According to HSE, Cs₂CaSiTe₄ [I4̄2m, no. 121] has a computed bandgap of 2.46 eV. At the r²SCAN level, Ce3Ni3Sb4 [I-43d] shows a crystallographic density D_x of 8.40 g/cm3, an energy relative to the most stable decomposition products of -29 meV per atom and a cohesive energy (E_coh) of 4.55 eV per atom. According to r²SCAN, CsVO₃ (cesium vanadium trioxide) [Pbcm, no. 57] has a heat of formation of -2.56 eV per atom. Experimentally, NaSbS2 (alloy, Fm-3m) has a smallest direct gap of 2.0 eV (film, optical absorption). According to G₀W₀@r2SCAN, NaSbS₂ (sodium metathioantimonite) [R3̄, no. 148] (start: r²SCAN) has a minimum direct G0W0 band gap (r2SCAN starting point) of 3.18 eV and a ΔE_g (direct minus fundamental, G0W0 from r²SCAN) of 0.20 eV.